Calculated properties

- Rb2Ba2BiSb in P-4m2: PBEsol lowest optical phonon frequency at Γ (imaginary shown as negative) 24.62 cm-1
- tetragonal ordered Mg₀.₂₅Hg₀.₂₅Zn₀.₅Te in I-42m, #121: AM05 V/N 32.2 A^3/atom
- triclinic AgF₆Sn in P-1, #2, +3% equibiaxial strain in (001): OFR2 mean density of states in a window of roughly ±0.2 eV centred on EF 0.619 states/eV per atom
- monoclinic Nb₄Ti in C2/m, #12: HSE06 V/N 17.7 A^3/atom
- monoclinic Ag₁₀InSn in C2/m, #12, -3% equibiaxial strain in (001): PET-OMat-S (machine-learned potential) V/N 18.5 A^3/atom
- rhombohedral BeSTeZn in R3m, #160, +1.6% [0001] uniaxial strain, lateral dimensions fixed: r2SCAN calculated Eg (direct) 1.324 eV
- trigonal H₂La₂SSe in P-3m1, #164: HSE06 calculated Eg (direct) 3.016 eV
- orthorhombic Bi₂O₆Te in Ccce, #68, cell parameters taken from Bi₂SeO₆: evGW@r2SCAN calculated E_gap 3.02 eV
- tetragonal ordered Ta₀.₅Nb₀.₅Co₃Al₂ in I4/mmm, #139, -0.75% equibiaxial strain in (001): LDA mean density of states in a window of roughly ±0.4 eV centred on EF 0.590 states/eV per atom
- cubic Mg₆O₈Ti in Fm-3m, #225: HSE06 calculated Eg (direct) 5.509 eV
- trigonal CsO₈W₂Y in P-3m1, #164: PET-MAD-S 1.6 (machine-learned potential) bulk modulus B 26 GPa
- La2YO3 in P-3m1: HSE06 mean density of states in a window of roughly ±0.2 eV centred on EF 0.413 states/eV per atom
- tetragonal lithium peroxide (LiO) in P4₂/mnm, #136, +1.6% [100] uniaxial strain, lateral dimensions fixed: PBEsol (remark: without LO-TO splitting) highest phonon wavenumber at q = 0 (without LO–TO splitting) 877 cm-1 [lab value: unstrained LiO (P63/mmc): highest zone-centre phonon = 788 cm⁻¹ (powder, Raman)]
- monoclinic GdMg₁₀Y in C2/m, #12: HSE06 E_form -0.06 eV atom⁻¹
- rhombohedral K₇O₆Ta in R3, #146: HSE06+BSE EB of the lowest-lying direct exciton 0.749 eV, index of refraction at 589 nm (excitons included) 1.921
- Rb2Cs2OBr2 in I4/mmm: PBEsol lowest optical phonon frequency at Γ (imaginary shown as negative) -26.88 cm-1
- hexagonal Hf₂InN in P6₃/mmc, #194: r2SCAN (remark: without LO-TO splitting) highest phonon wavenumber at q = 0 (without LO–TO splitting) 524 cm-1
- trigonal Cd₂HgSSe₂ in P3m1, #156: PET-MAD-S 1.6 (machine-learned potential) V/N 27.9 A^3/atom
- Au2SiSe3 in Cc: HSE06 mean Au-site bond distance (CN = 4) 2.682 Å
- orthorhombic TaVW₂ in Imm2, #44: PBEsol Voigt-Reuss-Hill Poisson ratio ν_VRH 0.347, speed of sound (longitudinal, polycrystalline) 4.816 km/s, transverse sound velocity vt of the polycrystalline aggregate 2.331 km/s, θD from elastic constants 313.2 K
- HfPt2S5Se in P3m1: rVV10 second-order elastic constant C44 15.71 GPa, Voigt-Reuss-Hill Poisson ratio ν_VRH 0.241
- hexagonal NOs₂ in P6₃/mmc, #194: LDA V/N 11.2 A^3/atom
- orthorhombic AuCa₂In₄Ni in Amm2, #38: optB88-vdW (remark: doubtful: it includes the strain energy of another functional's geometry) E_form -0.48 eV atom⁻¹
- SiGe in Pmma, +1.5% biaxial strain in the (010) plane: HSE06 calculated Eg (direct) 1.091 eV